[DFT (PBEsol)] Pb2ScNbO6 (space group Pmm2): calculated energy gap = 2.31 eV; vs experiment: Pb2ScNbO6 (alloy, Pm-3m): band gap 3.2 eV (optical absorption edge)